Experiment gives TeO2 (P212121) a volume of 15.23 Å³/atom (diffraction). When TeO2 (P212121, no. 19) is calculated with r2SCAN+rVV10, the volume is 15.1 Å^3/atom. We ran r2SCAN on W4CoSi (P4/mcc, no. 124) and found that its formation energy from the elements is -0.07 eV per atom. We ran HSE06 on pyrochlore Tb2Ge2O7 (remark: 4f levels left out) and found that its calculated band gap is 5.05 eV. We ran r2SCAN on Mn4NiSn4 (P4/mcc, no. 124) and found that its formation energy from the elements is 0.02 eV per atom.